1. Al3Mn3O8 in No. 12: HSE06 V/N 10.1 A^3/atom
2. Ni6O7 in No. 164: r2SCAN+U V/N 9.2 A^3/atom
3. ThGa6Te8 in No. 194: r2SCAN+D4 V/N 32.0 A^3/atom
4. ScIn2F7 in Cm: r2SCAN V/N 14.6 A^3/atom
5. MnFe4As4 in I4/m: r2SCAN V/N 14.8 A^3/atom
6. ThScN2 in No. 166: r2SCAN V/N 14.4 A^3/atom
7. Al6Mg9Na8SiP16 in No. 1: r2SCAN V/N 20.8 A^3/atom
8. TaNaN2 in No. 166: r2SCAN V/N 11.9 A^3/atom
9. Bi2Ge2S5 in No. 164: r2SCAN+rVV10 V/N 23.2 A^3/atom
10. iron disilicide in No. 64: r2SCAN V/N 12.2 A^3/atom [expt.: volume 12.54 Å³/atom (diffraction)]
11. Ti3AlO8 in No. 10: r2SCAN+U V/N 10.2 A^3/atom
12. HfTiS6 in Pm: r2SCAN+rVV10 V/N 19.5 A^3/atom
13. Hf2Pb2BaS7 in No. 36: r2SCAN V/N 25.5 A^3/atom
14. Cr4Sr2KP4 in No. 129: r2SCAN+rVV10 V/N 22.5 A^3/atom
15. Mo8In15AgO48 in No. 8: r2SCANh V/N 12.2 A^3/atom
16. Co5Fe in No. 65: r2SCAN V/N 11.1 A^3/atom
17. CsRbNi9In11 in R3m: r2SCAN+rVV10 V/N 22.6 A^3/atom
18. Bi8Pb4TlNi4 in No. 4: r2SCAN V/N 29.6 A^3/atom
19. Fe5Co6Si in Immm: r2SCAN V/N 11.3 A^3/atom
20. Mg2CaAsP in No. 13: r2SCAN V/N 22.3 A^3/atom
21. B2TeF6 in P31: r2SCAN+rVV10 V/N 16.8 A^3/atom
22. InCdLiS3 in No. 12: HSE06+D3 V/N 22.2 A^3/atom
23. langasite-type Zn3La3Ge2SbO14: r2SCAN V/N 13.7 A^3/atom [expt.: Zn3La3Ge2SbO14 (C2): volume 13.53 Å³/atom (diffraction)]
24. Al3Zn2Cd2Cu3Te8Se2 in No. 5: r2SCAN V/N 27.9 A^3/atom